DFT results

[r2SCAN+rVV10] Ag2HfGeO5 (Pna21): volume per atom = 13.7 Å3/atom
[DFT-r2SCAN] YMo₂N₃ (#12): volume per atom = 12.4 Å3/atom
[DFT-r2SCAN] Co₁₁Ni₂Ga₃ (#166): magnetic moment = 1.31 μ_B/atom
[DFT-r2SCAN] beta-mercury(II) chromate(112): semi-local DFT ionization potential (IP) = 7.16 eV, electron affinity (semilocal DFT) = 5.41 eV
[r2SCAN+rVV10] In3P2 (R-3m): formation energy per atom = -0.16 eV/atom
[DFT-r2SCAN] K3OsNb2O9 (Cmcm): magnetization allowing for noncollinear spins = 0.00 T, net magnetic moment per magnetic atom with unconstrained spin directions = 0.00 Bohr magnetons
[DFT-r2SCAN] Fe₃CoB₃ (#63): formation energy per atom = -0.17 eV/atom
[DFT-r2SCAN] RuIr3O8 (Immm): calculated band gap = 0.00 eV
[r2SCAN+rVV10] KLiMgTe2 (I-4m2): magnetic moment = 0.00 μ_B/atom
[DFT-HSE06] Na₃AlSiO₄(CO₃) (#11): volume per atom = 11.1 Å3/atom
[DFT-r2SCAN] Y₃ThFe₆Rh₂Ge₈ (#8): magnetic moment = 0.00 μ_B/atom
[DFT-r2SCAN] Co₅AlSi₂(010) (#71): electron work function = 4.75 eV
[the learned potential PET-MAD, at its own relaxed structure and not DFT's] YIrB (#12): volume V after geometry optimisation with a machine-learned force field = 16.52 Å3/atom, E_f (MLIP energies, MLIP-relaxed geometries) = -0.730 eV/atom, ΔE_MLIP vs. competing phases (all phases MLIP-relaxed) = 94 meV per atom
[DFT-r2SCAN] Ba₂SrFeN₃ (#12): density ρ = 5.85 g/cm3, energy relative to the most stable decomposition products = 190 meV per atom, cohesive energy = 4.13 eV/atom
[DFT-r2SCAN] Mn5Te8 (F-43m): formation energy per atom = -0.43 eV/atom
[r2SCAN+U] Li2Mn2F7 (P-1): calculated band gap = 0.93 eV
[DFT-r2SCAN] ScSnO₂(011̄2) (#166): surface energy γ = 0.81 J/m2
[DFT-r2SCAN] Co₄PdS₅ (#82): magnetic moment = 0.00 μ_B/atom
[PBEsol+DMFT at 600 K with a fixed double counting, paramagnetic] FePd₂Se₂ (#72), double counting: fixed, bands: pbesol, kelvin: 600: DMFT gap in the paramagnetic phase = 0.0 eV, DMFT mass enhancement = 1.75, DMFT electronic specific heat coefficient per formula unit = 9.9 mJ/(mol K²), maximum persistent local magnetic moment along one axis in the paramagnetic state (DMFT) = 0.71 Bohr magnetons, largest unscreened (instantaneous) local moment along one axis within DMFT = 1.94 Bohr magnetons
[r2SCAN+rVV10] ZrAsTe (#129), no spin: formation energy per atom = -1.00 eV/atom
[r2SCAN+U] V₃SeF₇ (#15): calculated Eg (direct) = 1.18 eV
[DFT-r2SCAN] Ga₅Ge₂Bi (#166): volume per atom = 25.4 Å3/atom
[DFT-r2SCAN] Y₃GaO₆ (#11): calculated Eg (direct) = 3.33 eV; vs experiment: Y3GaO6 (Cmc21): band gap 5.49 eV (powder, UV-visible absorption)
[a fit to the RPA's screening (on r2SCAN's bands)] strontium dioxide (#71): screening parameter μ = 1.41 Å⁻¹